How well do first-principles methods describe RbCd(CO3)F (P-6m2)?

### Band gap
| source | value | notes |
|---|---|---|
| measured | 5.05 eV | optical gap, powder, diffuse reflectance |
| HSE06@PBE | 3.51 eV | calculated |
| DFT-PBEsol | 1.66 eV | calculated |
| r2SCAN+D3(BJ) | 2.38 eV | calculated |
| DFT-r2SCAN | 2.43 eV | calculated |
| BLYP | 1.33 eV | calculated |
| r2SCAN+D4 | 2.43 eV | calculated |
| DFT-HSE06 | 3.58 eV | calculated |
| DD-r2SCANH with spin-orbit coupling | 5.92 eV | calculated |
| DFT (LDA) | 1.39 eV | calculated |
| PBEsol+D3(BJ) | 1.64 eV | calculated |

### Lattice constant a
| source | value | notes |
|---|---|---|
| measured | 5.21 Å | hexagonal KCaCO3F-type, 300 K, powder XRD |
| DFT-r2SCAN | 5.095 Å | calculated |